Calculated properties

* rock-salt lithium fluoride: r2SCAN+D3 compressional wave velocity v$_p$ 7.70 km/s, transverse speed of sound 4.73 km/s, Debye temperature (Θ$_D$) 784 K [measured: longitudinal speed of sound 7.323 km/s (isotropic speed), transverse speed of sound 4.31 km/s, Debye temperature 730 K (approximate, at or below 40 K)]
* tantalum pentachloride [#12]: PET-MAD (a learned potential that was trained on r2SCAN), at its own relaxed structure and not DFT's volume 28 Å³ per atom [measured: volume 26.38 Å³/atom (193 K, diffraction)]
* A15 niobium stannide: AM05 volume 18 Å³ per atom [measured: volume 18.42 Å³/atom (diffraction)]
* orthorhombic LaFeO3 [Pnma]: PBE+U (remark: in its own antiferromagnetic order) magnetization M 0.0 μB/atom [measured: saturation moment per atom 0.0088 μB (orthorhombic perovskite, single crystal, in a saturating field, weak ferromagnetic moment of canted antiferromagnet)]
* HoPt3 [Pm-3m]: DFT-PBEsol volume 17 Å³ per atom [measured: volume 16.71 Å³/atom (diffraction)]
* indium(III) bromide [#12]: DFT-PBEsol volume 33 Å³ per atom [measured: volume 30.33 Å³/atom (diffraction)]
* vacancy-ordered double perovskite Rb2TeBr6 [Fm-3m]: r2SCAN+rVV10 cohesive energy 2.64 eV/atom
* orthorhombic palladium disulfide, r2SCAN+rVV10 optimized structure: RPA cohesive energy 3.32 eV/atom
* NaCeP$_2$Se$_6$ [#14]: r2SCAN+rVV10 lattice constant a 12.112 Å, b 7.681 Å, unit cell dimension c 11.686 Å, unit cell parameter beta 111.77 °
* BWO [#29]: MS2 volume 14 Å³ per atom [measured: volume 13.53 Å³/atom (296 K, diffraction)]
* cubic Laves phase ZrFe$_2$: BEEF-vdW volume 15 Å³ per atom [measured: volume 14.83 Å³/atom (diffraction)]
* orthorhombic germanium(IV) sulfide: B3LYP (remark: it relaxed far from the starting structure) calculated smallest direct gap 3.57 eV